| Compound | Space group | Case | experiment | Method | V/N [Å³ per atom] |
|---|---|---|---|---|---|
| rhombohedral MnS | R-3m | (0001) plane strained biaxially by -1.2% | unstrained MnS (F-43m): volume = 21.95 Å³/atom (diffraction) | DFT (PBEsol) | 15.8 |